DFT results

## Fe2Ni3 (R-3m, rhombohedral)
PBEsol results
largest local magnetic moment (spin contribution): 2.413 μB

## Cs3CoF6 (Fm-3m)
r2SCAN+rVV10 results
remark: not the ground state
largest local magnetic moment (spin contribution): 3.101 μB

## Rb2MnF6 (Fm-3m)
PBEsol results
largest local magnetic moment (spin contribution): 2.699 μB

## MoTi2Se6 (C2/m, monoclinic), on the lattice of MoSn2Se6
HSEsol results
largest local magnetic moment (spin contribution): 1.756 μB

## VSn2PtS8, atomically thin sheet, +0.8% biaxial strain in its plane
HSE06 results
largest local magnetic moment (spin contribution): 1.065 μB

## SrMnBi2 (I-4m2), +2.25% uniaxial strain along [110], other dimensions held
PBEsol results
largest local magnetic moment (spin contribution): 3.745 μB
energy relative to the unstrained structure: 3.816 meV atom⁻¹
σ_uniaxial (tensile > 0): 1.990 GPa
observed: SrMnBi2 (I4/mmm): ordered moment 3.75 μB (for Mn, at 10 K, by neutron diffraction, on a single crystal)

## ScNi4Ge2 (P42/mnm, tetragonal)
PBE results
largest local magnetic moment (spin contribution): 0.000 μB

## Ba2ZrMoO6 (Fm-3m, cubic)
r2SCAN results
remark: doubtful
largest local magnetic moment (spin contribution): 1.003 μB